Formula & Space group & Method & Result & measured \\
\hline
InScTe$_2$(10-14) surface & R-3m, #166 & r2SCAN+rVV10 & specific surface energy 0.41 J/m2 & - \\
Hg$_3$Tl$_2$Te$_4$ & C2/c, #15 & r2SCANh & calculated E$_g$^dir 1.65 eV; calculated E$_g$^SOC 1.48 eV; ρ 8.24 g/cm³; formation energy with respect to competing phases -7 meV atom⁻¹ & optical gap = 0.9 eV (at an unstated temperature) \\